OFR2 gives P substituting for As (site 3 of 4) in CoPdAs6 (C2/m) (1 in 24) (remark: doubtful: it includes the strain energy of another functional's geometry) a ΔE_sub of 0.0 eV.
DFT (PBEsol) predicts that neutral V_Sb (5-fold site) in orthorhombic Sr3Pd4Sb4 (Immm) (33 atoms per supercell) has a DOS near EF (about ±0.4 eV) of 0.498 states/eV per atom.
DFT (r2SCAN) gives monoclinic WP4 (C2/c) a DOS near EF (about ±0.4 eV) of 0.118 states/eV per atom.
DFT (r2SCAN) predicts that Ca_Mg in cubic Rb2MgMnF6 (Fm-3m) (sublattice concentration 1/4) (remark: doubtful) has a ΔE_sub of -0.6 eV.
DFT (PBEsol) predicts that CeAgPb (P63mc) has a total magnetic moment per atom of 0.3 μ_B/atom.
DFT (r2SCAN) predicts that Bi_Hf (site 1 of 3) in monoclinic Hf3SnO8 (P2) (sublattice concentration 1/6) has a unit-cell edge length a of 4.937 Å, a lattice parameter b of 5.751 Å, a unit cell dimension c of 5.250 Å, a mean distance between the dopant and its 6 nearest neighbours of 2.222 Å and a volume change per atom of 2.172 %.
HSE06+D3(BJ) predicts that monoclinic PdSnS4 (C2/m) has a computed widest gap in the density of states around EF of 1.188 eV and a computed energy gap between occupied and unoccupied states of 1.188 eV.
sX-LDA predicts that Hg substituting for In in a sheet of InSbO3 (1 in 6) (remark: doubtful: a missing or small moment may come from starting with too little spin, or none) has a vacuum work function of 6.2 eV.
WC gives Pb_Al in tetragonal TiAl2 (I4/mmm) (sublattice concentration 1/18) a DOS near EF (about ±0.4 eV) of 0.627 states/eV per atom.
HISS+SOC gives monoclinic ordered Cd0.25Zn0.75Te (Cm) a computed band gap Eg of 1.9 eV.
DFT (PBEsol) predicts that rock-salt ZrN (Fm-3m) has an atomic volume of 12 Å³/atom. Measurements on ZrN (Fm-3m) find a volume of 11.99 Å³/atom (diffraction).
TM gives orthorhombic TiCu3 (Pmmn) a DOS near EF (about ±0.2 eV) of 0.647 states/eV per atom.